Crystal	Space group	Case	Functional	Remark	Result	measured
palladium silver antimonide (PdAgSb₄)	P4/mmm, No. 123	-	SevenNet-l3i5 (machine-learned potential)	-	volume 25.6 Å³ per atom	-
Sr4BaO5	I4/m	-	rigid-ion Morse (force field)	-	volume 17.8 Å³ per atom	-
vanadium molybdenum boride (VMo₃B₄)	Cmc2₁, No. 36	Cmc21 order with 40% unlike pairs	HSE06 hybrid DFT	doubtful: it includes the strain energy of another functional's geometry	energy relative to the Pm order 4.907 meV/atom	-
potassium neodymium oxide (KNdO₂)	R-3m, No. 166	+1% biaxial strain in the (10-10) plane	DFT (PBEsol)	-	lattice constant a 3.554 Å; lattice constant c 18.68 Å; density 5.211 g/cm³; mean distance to the nearest neighbour 2.475 Å; shortest distance from Nd to its first shell of neighbours 2.361 Å; longest distance from Nd to its first shell of neighbours 2.374 Å	unstrained KNdO2 (α-NaFeO2 type, R-3m): a = 3.59, c = 18.65 Å (X-ray powder diffraction), density = 5.16 g/cm³ (X-ray density)
MnP-type molybdenum monoarsenide	-	+1% biaxial strain in the (001) plane	HSE06 hybrid DFT	-	computed band gap 0.00 eV	-
Ga₂SeS	Cm, No. 8	-2% uniaxial strain along [100]	r²SCAN+D3(BJ)	-	energy relative to the unstrained cell 1.731 meV/atom; uniaxial stress, positive in tension -1.313 GPa	-
YScO3	Pnma	-3% uniaxial strain along [001]	evGW0@r²SCAN	-	onset of strong absorption (10 per μm) 7.526 eV; reflectance at 589 nm 10.32 %; refractive index at 589 nm 1.946; extinction coefficient at 589 nm 0.000; refractive index at 193 nm 2.303; extinction coefficient at 193 nm 0.000	-
B₅AlN₄P₂	R3, No. 146	+0.5% biaxial strain in the (0001) plane	DFT (PBEsol)	-	volume 8.8 Å³ per atom	-
MgSc₂S₄ (magnesium scandium sulfide)	R-3m, No. 166	+1.8% shear strain between [11-20] and [1-100]	r²SCAN+D3(BJ)	-	mean electron mass 1.49 electron masses	-
Lu₂S₃ (lutetium sesquisulfide)	Pnma, No. 62	-1% uniaxial strain along [001]	HSEsol	-	computed band gap 1.40 eV	unstrained Lu2S3 (corundum, R-3c): band gap = 3.18 eV
cesium sodium phosphide (CsNa₂P)	R-3m, No. 166	on the lattice of CsNa2As	HSE06 hybrid DFT	-	mean electron mass 0.15 electron masses	-
InZrN2	P4/mmm	-	r2SCAN meta-GGA	-	elastic Debye temperature 473.9 K	-
C5As4	R3c	-	r²SCAN+D3(BJ)	-	volume 22.5 Å³ per atom	-
scandium copper germanide (Sc₂Cu₆Ge)	C2/m, No. 12	-1.5% uniaxial strain along [100]	r2SCAN meta-GGA	-	density of states within about 0.2 eV of the Fermi level 0.475 states/eV per atom; uniaxial stress, positive in tension -2.627 GPa	-
MnGa₂PO₈	Cmmm, No. 65	-	PBEsol+SOC	-	net moment 0.18 μB per atom	-
W3VSe8	P-6m2	-	rev-vdW-DF2	-	computed band gap 0.00 eV	-
Li₆UO₆ (hexalithium uranate)	R-3m, No. 166	+3% biaxial strain in the (0001) plane, other dimensions held	r2SCAN meta-GGA	-	static permittivity 7.3	-
V-W compound V₄W₃	I4/mmm, No. 139	-	PBEsol+DMFT	-	largest lasting moment of a d shell in the paramagnet 0.223 μB; largest instantaneous moment of a d shell 1.847 μB; mass enhancement of the quasiparticles 1.189	-
Zr-Au-Ga compound Zr₂AuGa₃	R-3m, No. 166	-1.2% biaxial strain in the (11-20) plane	PET-MAD-S 1.6 (machine-learned potential)	-	volume 17.0 Å³ per atom	-
Sn₃HfS₃Se₅	P3m1, No. 156	+1% biaxial strain in the (0001) plane	r²SCAN+rVV10	-	lattice constant a 3.789 Å; lattice constant c 24.32 Å; density 5.633 g/cm³; mean distance to the nearest neighbour 2.648 Å; shortest distance from S to its first shell of neighbours 2.562 Å; longest distance from S to its first shell of neighbours 2.613 Å	-
chromium tungsten boride (CrWB₄)	P6/mmm, No. 191	-	r2SCAN meta-GGA	doubtful	energy of formation -0.22 eV per atom	-
Ga₄Al₃Sb₃As₄	Imm2, No. 44	-	SevenNet-0 (machine-learned potential)	-	volume 26.2 Å³ per atom	-
cesium iron iodide (CsFeI₃)	P6₃/mmc, No. 194	spins ferromagnetic	r2SCAN meta-GGA	-	largest spin moment on one atom 3.583 μB	-
Pb2ZnWO6	Fm-3m	-	r²SCAN+rVV10	doubtful	hole mass (harmonic mean over directions) 0.727 m_e	-
Cu₂GeS₂Te	Imm2, No. 44	-	r2SCAN meta-GGA	-	volume 20.9 Å³ per atom	-
magnesium zirconium titanium oxide (Mg₂ZrTiO₆)	R3, No. 146	+1% biaxial strain in the (11-20) plane	HSE06 hybrid DFT	-	computed smallest direct gap 5.367 eV; median energy of the optical transitions 9.168 eV	-
VOF₂ (vanadium(IV) oxyfluoride)	Imm2, No. 44	spins up-down-up-down	r²SCAN+D3(BJ)	-	net moment 0.00 μB per atom	-
C₁₀H₁₂N₂O₈S₂	P-1, No. 2	at 2 GPa	rVV10	-	volume 9.4 Å³ per atom	C10H12N2O8S2 (P-1) at ambient pressure: volume = 10.53 Å³/atom (diffraction)
calcium aluminum zirconium oxide (CaAl₂ZrO₆)	R32, No. 155	-	HSE06 hybrid DFT	-	computed smallest direct gap 5.341 eV; hole mass (harmonic mean over directions) 0.960 m_e	-
Ru-Co-Ir compound Ru₄CoIr₇	C2, No. 5	-2.4% uniaxial strain along [010]	CHGNet 0.3.0 (machine-learned potential)	-	energy relative to the unstrained cell 6.565 meV/atom; uniaxial stress, positive in tension -6.400 GPa	-
Au-Cu-Ni-Sn compound Au₂Cu₃NiSn₂	Amm2, No. 38	-	MS-PBEl	doubtful: it includes the strain energy of another functional's geometry	energy of formation -0.04 eV per atom	-
CoTeI	P2₁/m, No. 11	-	r²SCAN+rVV10	-	energy of formation -0.29 eV per atom	-